Computed values

Mg3W4Mo4B8 (I-4m2)
functional: r2SCAN+rVV10
ρ: 9.42 g cm⁻³
formation energy ΔE_cp relative to the most competing phases: 32 meV per atom
cohesion energy: 6.34 eV atom⁻¹
density of states at the Fermi level: 0.29 per eV per atom

Pt6Tl4B (R-3m)
functional: r2SCAN
volume: 19.2 Å3/atom

fluorite-type barium bromide
functional: r2SCAN+U, at the excited state's structure
energy separation from the Eu²⁺ 5d level up to the CBM: 1.12 eV

CuI co-doped with 10^15.1 cm⁻³ Zn and 10^15 cm⁻³ Cd and grown at 350 °C with an anion share of 1
functional: VASP (PBEsol with hybrid band edges)
log₁₀(p/cm⁻³): 19.48
acceptor ionization energy: 0.150 eV
dopant supersaturation: -0.631 eV

Hf4NaP5 (#166)
functional: r2SCAN
volume: 19.2 Å3/atom

H6OsZn2 (#14)
functional: HSE06
calculated band gap: 2.98 eV

BHf3Pb (1 0 0) surface (#221)
functional: r2SCAN+rVV10
surface formation energy: 1.77 J m-2

PdYb (#221)
functional: r2SCAN+rVV10
volume: 20.4 Å3/atom
experiment: volume 20.48 Å³/atom (diffraction)